First-principles data

According to rev-vdW-DF2, monoclinic Pt1 S10 Ti4 (space group C2/m, no. 12) has an atomic volume of 18.8 Å3/atom. According to r2SCAN+D3(BJ)-ATM, trigonal N2 Sc3 Sn2 Ti1 (space group P3m1, no. 156) (+0.8% biaxial strain in the (0001) plane) has an atomic volume of 16.2 Å3/atom. At the DFT (PBEsol) level, orthorhombic As2 B1 Ga4 Sb3 (space group Imm2, no. 44) shows an atomic volume of 23.7 Å3/atom. At the PET-OMat-S (machine-learned potential) level, bcc Fe (space group Im-3m) (-2.4% uniaxial strain along [111]) shows an atomic volume of 11.2 Å3/atom. In the lab, unstrained Fe (Im-3m) shows a volume of 11.78 Å³/atom (diffraction). At the SevenNet-l3i5 (machine-learned potential) level, orthorhombic Bi1 In2 Ir1 O8 (space group Cmmm, no. 65) (-0.8% biaxial strain in the (001) plane) shows an atomic volume of 13.1 Å3/atom. At the DFT (LDA) level, cubic Bi1 Ti1 (space group Pm-3m, no. 221) shows an atomic volume of 20.3 Å3/atom. According to PET-OMAD-S (machine-learned potential), MgCdScN (space group Pm) (Pm order with 33% unlike pairs) has an atomic volume of 17.7 Å3/atom. At the DFT (PBEsol) level, tetragonal Al4 Cu1 Pt5 (space group P4/mmm, no. 123) shows an atomic volume of 14.1 Å3/atom. According to HSEsol, rhombohedral Fe1 Ti2 V3 (space group R-3m, no. 166) has an atomic volume of 13.5 Å3/atom. At the HISS level, A15 V3Ge (space group Pm-3n) shows an atomic volume of 13.0 Å3/atom. When it is measured, the volume is 13.65 Å³/atom (diffraction). According to DFT (r2SCAN), rhombohedral Bi1 La1 O6 Sn2 (space group R-3, no. 148) has an atomic volume of 16.7 Å3/atom. At the DFT (PBEsol) level, tetragonal Al2 Co1 Cu1 Rh2 Ti2 (space group P-4m2, no. 115) shows an atomic volume of 13.3 Å3/atom.